Calculated properties

According to DFT (PBE), PdCoLiF6 (space group No. 146) has a ρ of 4.20 g cm⁻³, a decomposition energy ΔEd (compound minus competing phases) of 27 meV atom⁻¹ and a cohesion energy of 3.74 eV per atom. According to hybrid DFT (HSE06), Te2Se (space group P1) has a theoretical band gap of 0.31 eV. According to DFT (r2SCAN), Cr2WMoO8 (space group C2) has a volume of 10.3 Å³/atom. According to DFT (PBE), MnSbO3 (space group No. 15) has a largest atom-resolved magnetic moment of 3.44 μ_B, a saturation magnetization of 0.72 T, an unsigned degree of spin polarisation at EF of 100 % and a FM stabilisation energy against the most favourable competing order of 12 meV per magnetic atom. According to DFT (PBE), Gd2RbF7 (space group No. 127) has a theoretical band gap of 4.20 eV. At the DFT (r2SCAN) level, Al2YEuO6 (space group No. 26) shows a bulk modulus K of 205 GPa. At the DFT (r2SCAN) level, NbGdBa2O6 double perovskite (space group No. 87) shows a volume of 15.4 Å³/atom. In the lab, NbGdBa2O6 (I4/m) shows a volume of 15.33 Å³/atom (diffraction). According to DFT (r2SCAN), PdTa2S6 (space group C2/m) has a volume of 20.5 Å³/atom. Measurements on it find a volume of 19.25 Å³/atom (diffraction). According to DFT (PBE), AlSrBaLiO4 (space group No. 36) has a volume of 14.8 Å³/atom. According to DFT (r2SCAN), RbBiO2 (space group C2/c) (no spin) has a theoretical band gap of 2.43 eV. According to r²SCAN+rVV10, Gd2Mn7Bi9 (space group P-3m1) (remark: the magnetic order is undecided) has a net magnetic moment μ of 2.31 μB/atom. According to DFT (r2SCAN), Pt2Sn3Sb3 (space group R-3) has a formation energy from the elements of -0.39 eV per atom.